Simulation summary

r²SCAN+D4 run on Au₂O(SeO₃)₂ [Pba2] finished: bulk modulus = 39 GPa
r2SCAN run on TiS₃ (titanium trisulfide) [P2₁/m] finished: CB to CB+1 separation ΔE at the CBM k-point = 0.57 eV, minimum splitting between the top two valence bands near the VBM = 0.01 eV, mh* along the lightest direction = 0.41 m_0, effective hole mass mh* along the direction of largest mass = 17.26 m_0, energy separation between the VBM and the opposite-spin valence band edge = 0.00 eV, vertical energy spacing from the valence band edge to the next band below = 0.11 eV [lab value: hole mass = 0.37 m_e (along a, nano-ARPES)]
r2SCAN run on TiP (titanium phosphide) [P6₃/mmc] finished: ρ_calc = 4.23 g/cc, E_compound − E_competing phases = -177 meV per atom, cohesion energy = 5.35 eV atom⁻¹, electronic DOS g(EF) = 0.39 per eV per atom [lab value: density = 4.08 g/cm³ (crystal or theoretical maximum density)]
r2SCAN run on La₂Au (001) [Pnma] (remark: on (001), next to La) finished: dissociation barrier of adsorbed NH₃ (r2SCAN) = 0.71 eV, NH₃ dissociated-state energy with the fragments next to each other (r2SCAN meta-GGA) = -2.05 eV, transition-state (TS) energy for NH₃ splitting at the r2SCAN level = -0.061 eV
r2SCAN run on Ti₅P₃ (011) [Pnma] finished: surface formation energy = 1.62 J m-2
r2SCAN run on TlAgCd₂Se₄ [I4̄2m] finished: ρ_calc = 6.10 g/cc, E_compound − E_competing phases = 7 meV per atom, cohesion energy = 2.65 eV atom⁻¹
band alignment in G0W0 (on r²SCAN's bands) run on Cd2SiO4 [Fddd], (111) surface finished: E_vac − E_VBM at the G0W0 level = 6.93 eV, E_vac − E_CBM (G_0W_0) = 3.08 eV, G₀W₀ band-edge margin for HER at pH 7 = 0.94 eV, hole driving force for water oxidation (G0W0, pH 7) = 1.67 eV, min(HER margin, OER margin) at pH = 7 (G0W0, lowest-energy facet) = 0.94 eV
G0W0 with the Wannier-Mott model (from r²SCAN) run on MgCd₂S₃ [Cmc2₁] (remark: with the binding by the Wannier-Mott model) finished: calculated optical band gap (G0W0-BSE) = 3.35 eV, lowest G₀W₀-BSE excitation energy at Q = 0 = 3.35 eV
r²SCAN+rVV10 run on AgMg₂GaTe₄ [I4̄2m] finished: calculated minimum vertical gap between the valence and conduction bands = 1.72 eV
r²SCAN+rVV10 run on CdHCl₃ [P2₁] finished: net magnetization = 0.00 μB/atom
r2SCAN run on Sc₂NS [P6₃/mmc] finished: formation enthalpy = -2.12 eV atom⁻¹
r²SCAN+rVV10 run on rock-salt barium sulfide [Fm3̄m] finished: bulk modulus = 47 GPa [lab value: bulk modulus = 55.1 GPa (diamond-anvil powder XRD)]
r2SCAN run on Sc₂PS (101̄4) [R3̄m] finished: work function φ = 3.20 eV
r2SCAN run on CdAlSbS [Pca2₁] finished: net magnetization = 0.00 μB/atom
r²SCAN+U run on Li₄Ni₃Ti₃Sb₂O₁₆ [Cm] finished: formation enthalpy = -2.26 eV atom⁻¹
r²SCAN+rVV10 run on Y₂InSe [P6₃/mmc] finished: modulus of rigidity = 35 GPa, Young modulus = 89 GPa